According to HSE, NbSi7N8O4 (No. 1) (pair in the middle configuration) has a cell parameter a of 7.440 angstrom, a cell length b of 7.427 angstrom, a c-axis length of 9.154 angstrom and a minimum distance between the two niobium atoms of 4.299 angstrom.
According to r²SCAN, ordered Mg0.4Cd0.6S0.6Te0.4 (No. 8) has a cell parameter a of 7.444 angstrom, a cell length b of 4.298 angstrom and a c-axis length of 17.81 angstrom.
According to r²SCAN, Ta replacing Zr (TaZr) (site 1 of 2) in Zr3In (No. 139) (on 1 of 27 sublattice sites) has a cell parameter a of 4.361 angstrom, a c-axis length of 9.410 angstrom, an average distance from the dopant site to its 12 nearest neighbors of 3.132 angstrom and a relative change in volume per atom of -0.723 %.
According to GGA-PBEsol, Eu substituting for Sr in Ba2SrIn (P4/mmm) (1 in 8) has a cell parameter a of 4.244 angstrom, a c-axis length of 10.18 angstrom, an average distance from the dopant site to its 12 nearest neighbors of 4.298 angstrom and a relative change in volume per atom of -0.679 %.
According to HSE, Pd replacing Ni (PdNi) in Sc2Ni2O7 (No. 227) (on 1 of 8 sublattice sites) has a cell parameter a of 9.459 angstrom, an average distance from the dopant site to its 6 nearest neighbors of 1.941 angstrom and a relative change in volume per atom of 1.468 %.
At the r²SCAN level, HfSnS3Se (Imm2) shows a cell parameter a of 7.352 angstrom, a cell length b of 7.502 angstrom and a c-axis length of 10.67 angstrom.
According to r²SCAN, Ti replacing Sc (TiSc) in Y4ScAs5 (No. 87) (on 1 of 4 sublattice sites) has a cell parameter a of 9.071 angstrom, a c-axis length of 5.757 angstrom, an average distance from the dopant site to its 6 nearest neighbors of 2.742 angstrom and a relative change in volume per atom of -0.921 %.
At the r²SCAN level, vanadium replacing W in SrWGaO5 (No. 15) (on 1 of 4 sublattice sites) shows a cell parameter a of 6.819 angstrom, a cell length b of 9.130 angstrom, a c-axis length of 7.419 angstrom, an average distance from the dopant site to its 6 nearest neighbors of 1.993 angstrom and a relative change in volume per atom of -1.417 %.
At the r²SCAN level, ordered Cd0.5Zn0.5Se0.5Te0.5 (No. 9) shows a cell parameter a of 8.682 angstrom, a cell length b of 8.680 angstrom and a c-axis length of 7.405 angstrom.
At the r²SCAN level, Sc2NbSi2 (No. 127) shows a cell parameter a of 6.895 angstrom, a c-axis length of 3.776 angstrom, a density of 4.421 g cm⁻³, an average nearest-neighbor distance ⟨dNN⟩ of 2.610 angstrom and a min. internuclear distance of 2.466 angstrom.
According to r²SCAN, La6CSb2 (Fm-3m) has a cell parameter a of 10.18 angstrom, a density of 6.861 g cm⁻³, an average nearest-neighbor distance ⟨dNN⟩ of 2.765 angstrom and a min. internuclear distance of 2.527 angstrom.
At the HSE level, ordered CuIn0.5Ga0.5SeTe (No. 5) shows a cell parameter a of 8.423 angstrom, a cell length b of 11.83 angstrom, a c-axis length of 5.965 angstrom, a density of 5.729 g cm⁻³, an average nearest-neighbor distance ⟨dNN⟩ of 2.518 angstrom and a β (conventional cell) of 135.0 °.
At the HSE level, TlGeSbBr6 (No. 149) shows a cell parameter a of 7.241 angstrom, a c-axis length of 7.429 angstrom, a density of 4.323 g cm⁻³, an average nearest-neighbor distance ⟨dNN⟩ of 2.879 angstrom and a min. internuclear distance of 2.816 angstrom.
At the r²SCAN level, Cs replacing Ba (CsBa) in BaZnGa (No. 194) (on 1 of 8 sublattice sites) shows a cell parameter a of 4.401 angstrom, a c-axis length of 10.43 angstrom, an average distance from the dopant site to its 12 nearest neighbors of 3.726 angstrom and a relative change in volume per atom of 1.595 %.
According to r²SCAN, Cu replacing Pd (CuPd) in TiPdZn2 (No. 216) (on 1 of 8 sublattice sites) has a cell parameter a of 6.127 angstrom, an average distance from the dopant site to its 8 nearest neighbors of 2.600 angstrom and a relative change in volume per atom of -0.743 %.
According to r²SCAN, Ga substituting for Hg (site 1 of 2) in MgHg3Se4 (I-42m) (1 in 12) has a cell parameter a of 6.113 angstrom, a c-axis length of 12.26 angstrom, an average distance from the dopant site to its 4 nearest neighbors of 2.464 angstrom and a relative change in volume per atom of -0.349 %.
According to r2SCAN+D3(BJ), S replacing Te (STe) in Sb2Se2Te (No. 166) (on 1 of 7 sublattice sites) has a cell parameter a of 4.093 angstrom, a c-axis length of 29.39 angstrom, an average distance from the dopant site to its 6 nearest neighbors of 3.005 angstrom and a relative change in volume per atom of -1.323 %.
At the GGA-PBEsol level, Co2AuS4 (I41/amd) shows a cell parameter a of 6.759 angstrom and a c-axis length of 9.561 angstrom.
At the HSE level, Co replacing Ge (CoGe) in thortveitite-type Sc2Ge2O7 (No. 12) (on 1 of 8 sublattice sites) shows a cell parameter a of 6.509 angstrom, a cell length b of 8.748 angstrom, a c-axis length of 4.937 angstrom, an average distance from the dopant site to its 4 nearest neighbors of 1.771 angstrom and a relative change in volume per atom of 0.156 %.
At the r²SCAN level, Ge replacing Al (GeAl) in In2AlPSb2 (No. 119) (on 1 of 5 sublattice sites) shows a cell parameter a of 4.395 angstrom, a c-axis length of 18.76 angstrom, an average distance from the dopant site to its 4 nearest neighbors of 2.701 angstrom and a relative change in volume per atom of 0.992 %.
According to GGA-PBEsol, Ga replacing Al (GaAl) in Co2NiAl (No. 123) (on 1 of 8 sublattice sites) has a cell parameter a of 3.452 angstrom, a c-axis length of 3.688 angstrom, an average distance from the dopant site to its 12 nearest neighbors of 2.498 angstrom and a relative change in volume per atom of 0.121 %.
According to r²SCAN, Ba3Sb2O (No. 55) has a cell parameter a of 12.54 angstrom, a cell length b of 12.80 angstrom and a c-axis length of 5.117 angstrom. As measured, it has a = 12.423, b = 12.63, c = 5.101 Å (293 K, diffraction, on the paper's own axes).
According to r²SCAN, Y replacing Pd (YPd) in delafossite PdCoO2 (on 1 of 7 sublattice sites) has a cell parameter a of 2.845 angstrom, a c-axis length of 18.05 angstrom, an average distance from the dopant site to its 2 nearest neighbors of 2.145 angstrom and a relative change in volume per atom of 3.116 %.
At the r²SCAN level, In replacing Mg (InMg) in ordered Mg0.25Zn0.75S (No. 121) (on 1 of 4 sublattice sites) shows a cell parameter a of 5.493 angstrom, a c-axis length of 10.97 angstrom, an average distance from the dopant site to its 4 nearest neighbors of 2.615 angstrom and a relative change in volume per atom of 2.038 %.
At the r²SCAN level, ordered In0.375Ga0.375Al0.25P (No. 25) shows a cell parameter a of 3.973 angstrom, a cell length b of 7.948 angstrom and a c-axis length of 11.29 angstrom.
According to r²SCAN, KMo6S8 (No. 148) has a cell parameter a of 9.335 angstrom and a c-axis length of 11.70 angstrom. In the lab, it shows a = 9.24, c = 11.57 Å (rhombohedral, hexagonal axes).
At the r²SCAN level, Pd substituting for Co in CoPt3 (Pm-3m) (1 in 8) shows a cell parameter a of 3.878 angstrom, an average distance from the dopant site to its 12 nearest neighbors of 2.774 angstrom and a relative change in volume per atom of 0.600 %.
At the HSE level, Cs5AuBr4 (No. 139) shows a cell parameter a of 5.210 angstrom, a c-axis length of 36.86 angstrom, a density of 3.920 g cm⁻³, an average nearest-neighbor distance ⟨dNN⟩ of 3.673 angstrom and a min. internuclear distance of 3.666 angstrom.
At the r²SCAN level, Ni3AgSn3 (No. 8) shows a cell parameter a of 12.13 angstrom, a cell length b of 4.110 angstrom, a c-axis length of 5.063 angstrom, a density of 8.848 g cm⁻³, an average nearest-neighbor distance ⟨dNN⟩ of 2.562 angstrom and a β (conventional cell) of 107.8 °.
According to r²SCAN, C replacing B (CB) in Sc3BSn (No. 221) (12.5% C doping) has a cell parameter a of 4.633 angstrom, an average distance from the dopant site to its 6 nearest neighbors of 2.287 angstrom and a relative change in volume per atom of -0.886 %.
According to r²SCAN, Li replacing Ta (LiTa) in TaMoN (No. 129) (on 1 of 8 sublattice sites) has a cell parameter a of 3.078 angstrom, a c-axis length of 7.748 angstrom, an average distance from the dopant site to its 5 nearest neighbors of 2.211 angstrom and a relative change in volume per atom of -0.775 %.
According to r²SCAN, CoNi3GeSi3 (No. 25) has a cell parameter a of 3.136 angstrom, a cell length b of 6.300 angstrom and a c-axis length of 4.708 angstrom.